Measurements on Te2Bi2S (R-3m) find a band gap of 0.22 eV (polycrystal, from the Seebeck coefficient against temperature). According to vdW-DF3-opt2, tetradymite Te2Bi2S has a computed smallest direct gap of 0.298 eV.
According to GGA-PBEsol, RbZnInBr6 (P312) has a computed smallest direct gap of 2.748 eV.
Measurements on AgAlS2 (I-42d) find a band gap of 3.13 eV (single crystal, room-temperature gap). At the r²SCAN+D4 level, AgAlS2 (Pna2_1) shows a computed smallest direct gap of 2.711 eV.
In the lab, Te2Bi2Se (R-3m) shows a band gap of 0.29 eV (maximum of Bi2Te3-Bi2Se3 alloy series, near this composition). According to MGGAC, tetradymite-type Te2Bi2Se has a computed smallest direct gap of 0.903 eV.
At the HSE12 level, Pb5ZnS6 (P-3m1) shows a computed smallest direct gap of 1.034 eV.
According to GW (G0W0@HSE06), K2ScInO4 (P2/m) (on the lattice of K2TlInO4) has a computed smallest direct gap of 4.873 eV.
Measurements on unstrained AlAs (zincblende, F-43m) find a smallest direct gap of 3.03 eV (300 K, excitonic gap, high impurity content, photoluminescence). According to M11, AlAs (P4_2/mnm) (-3.6% uniaxial strain along [110]) has a computed smallest direct gap of 6.091 eV.
As measured, InAs (wurtzite, P63mc) has a band gap of 0.44 eV (nanostructure, 300 K, polarized photocurrent spectroscopy). According to PBE0-1/3, WZ InAs has a computed smallest direct gap of 1.464 eV.
According to revPBE0, AlNbO4 (Pnc2) (+2.4% uniaxial strain along [100]) has a computed smallest direct gap of 5.683 eV, a strain energy of 5.963 meV atom⁻¹ and a tension-positive uniaxial stress of 7.876 GPa.
At the HSE level, vacancy-ordered double perovskite Cs2HfBr6 (Fm-3m) (started as Fm-3m) shows a computed smallest direct gap of 4.408 eV.
At the AM05 level, Rb2YScSe4 (P2/m) (-1.2% uniaxial strain along [001]) shows a computed smallest direct gap of 1.605 eV.
At the GGA-PBEsol level, vacancy-ordered double perovskite Cs2SnBr6 shows a computed smallest direct gap of 1.272 eV.
At the GGA-PBEsol level, Ga3Al3P4Bi2 (Pmm2) shows a computed smallest direct gap of 0.153 eV.
Experiment gives NaAsSe2 (gamma, monoclinic Pc) a band gap of 1.87 eV (powder, 300 K, diffuse reflectance). At the LAK level, NaAsSe2 (R3m) shows a computed smallest direct gap of 1.623 eV.
At the GGA-PBEsol level, Ga4As2PSb (I-4) shows a computed smallest direct gap of 0.393 eV.
At the LDA level, RbCdClBr2 (P2_1/m) (+0.75% biaxial strain in the (001) plane) shows a computed smallest direct gap of 2.781 eV.
According to DD-PBE0, SrMoO4 (Cmcm) has a computed smallest direct gap of 6.680 eV.
According to DD-RSH-CAM+SOC, SrNiTeO6 (P312) has a computed smallest direct gap of 4.946 eV.
In the lab, Cd0.5Zn0.5S0.5Se0.5 (wurtzite, P63mc) shows a band gap of 2.45 eV (film, 300 K, optical transmission). According to HSE, CdZnSSe (Pmm2) (+2.4% biaxial strain in the (001) plane) has a computed smallest direct gap of 2.035 eV.
According to TASK, ZnSiSb2 (I-42d) (-0.5% biaxial strain in the (100) plane) has a computed smallest direct gap of 1.450 eV.
According to HSE03, CaGa2SiN4 (I-42m) (at 6 GPa) has a computed smallest direct gap of 3.356 eV.
According to HSE, Pb4SSe2Te (R3m) has a computed smallest direct gap of 0.909 eV.
According to SCAN, Cs4ZnSb2 (R-3m) has a computed smallest direct gap of 1.350 eV.
According to r²SCANh, Ga3NPAs (Imm2) has a computed smallest direct gap of 0.671 eV.
According to PBEsol+D3(BJ), ordered K1.5Li1.5P (R-3m) has a computed smallest direct gap of 1.603 eV.
At the GGA-PBEsol level, Mg2Cd2HgTe5 (Imm2) (+0.8% biaxial strain in the (100) plane) shows a computed smallest direct gap of 0.898 eV.
Experimentally, SiP (Cmc21) has a band gap of 1.71 eV. According to GW (G0W0@r²SCAN), SiP (R3m) has a computed smallest direct gap of 2.806 eV.
At the PBEsol+D3(BJ) level, RbO2Cl (Cmcm) shows a computed smallest direct gap of 2.835 eV.
At the evGW@r²SCAN level, In3Ga2P2Sb3 (C2) (+1.6% biaxial strain in the (010) plane, other dimensions held) shows a computed smallest direct gap of 0.647 eV.
According to r²SCAN, B3As2Sb (I-4m2) (-2% biaxial strain in the (001) plane) has a computed smallest direct gap of 1.150 eV.
At the GGA-PBEsol level, RbGaBr3 (C2/m) shows a computed smallest direct gap of 2.971 eV.
Experiment gives SiO2 (P42/mnm) an optical gap of 8.75 eV (single crystal, 290 K, optical absorption threshold). According to TM, SiO2 (Cc) has a computed smallest direct gap of 5.636 eV.